KMoO$_{3}$F in P2$_{1}$/m, monoclinic; DFT (r2SCAN); average volume per atom 15.9 Å³ per atom
L12 ScPt$_{3}$; DFT (r2SCAN); bulk modulus 219 GPa
NaSrInO3 in C2/m, (131) surface; DFT (r2SCAN); ionisation energy 4.51 eV
V$_{2}$O$_{5}$ in Ama2, orthorhombic; hybrid DFT (HSE06); calculated lowest direct bandgap 2.65 eV; crystal density 2.39 g cm⁻³; energy relative to competing phases -38 meV atom⁻¹ [expt.: V2O5 (Pmmn): smallest direct gap = 2.3 eV (powder, diffuse reflectance), density = 3.357 g/cm³]
Mg$_{9}$Sb$_{2}$AsN$_{3}$ in P4/mmm, tetragonal; r2SCAN+rVV10; calculated E$_{gap}$ 1.45 eV
Co2HfAl in Fm-3m, (210) surface; DFT (r2SCAN); surface formation energy 2.71 J/m²
La3Ni4Sm in P3m1, H interstitial; DFT (r2SCAN) (remark: 4f moments left out); E$_{b}$ of one added H atom 0.98 eV; partial atomic volume of a single added H atom 1.1 Å³; net cell magnetic moment change ΔM for one added H atom -0.27 Bohr magnetons
MnMo$_{17}$S$_{36}$ in Amm2, orthorhombic; HSE06+D3; crystal density 5.26 g cm⁻³; energy relative to competing phases 54 meV atom⁻¹